| Formula | Symmetry | Case | Method | Remark | Result | lab value |
|---|---|---|---|---|---|---|
| ordered TiSi0.5Ge0.5 | C2/m | - | PET-MAD-S 1.6 (machine-learned potential) | - | volume 15 Å³/atom | - |
| LaSb2FeO6 | R3 | - | HSE03 | - | magnetic moment 0.5 μB/atom | - |
| Bi5Sb3S12 | Pm | - | PET-OMAD-S (machine-learned potential) | without LO-TO splitting | highest zone-center phonon 297 cm-1 | - |
| rock salt niobium nitride | - | pressure: 9 GPa | GGA-PBE | - | elastic constant C44 87.12 GPa; Poisson's ratio (Hill average) 0.315; longitudinal speed of sound in a polycrystal 8.022 km/s; transverse speed of sound in a polycrystal 4.167 km/s; elastic Debye temperature 634.2 K | NbN (Fm-3m) at ambient pressure: C44 117 GPa (295 K, neutron scattering), Poisson's ratio 0.26 (sound velocity), Debye temperature 363 K (calorimetric, heat capacity); NbN (hexagonal epsilon-NbN, P63/mmc) at ambient pressure: longitudinal speed of sound 8.77 km/s (ceramic, 300 K, ultrasonic interferometry), transverse speed of sound 4.91 km/s (ceramic, 300 K, ultrasonic interferometry) |
| Sn8Ge7C | F-43m | - | GFN1-xTB (tight binding) | without LO-TO splitting | highest zone-center phonon 449 cm-1 | - |
| cuprite cuprous oxide | - | uniaxial strain ∥ [111]: +1% | PET-OMat-S (machine-learned potential) | without LO-TO splitting | highest zone-center phonon 621 cm-1 | unstrained Cu2O (Pn-3m): highest zone-centre phonon 79 meV (Γ4- (Γ15-) mode) |
| CoPtSi2 | Pm | - | GGA-PBEsol | - | lattice constant a 5.247 Å; lattice constant b 3.397 Å; lattice constant c 11.76 Å; density 9.830 g/cm³; mean distance to the nearest neighbour 2.304 Å; β of the conventional cell 90.27 ° | - |
| iron(II) sulfide (FeS) | - | two-dimensional crystal, same cell size and shape as FeSe | GGA-PBEsol | doubtful | work function 4.9 eV | - |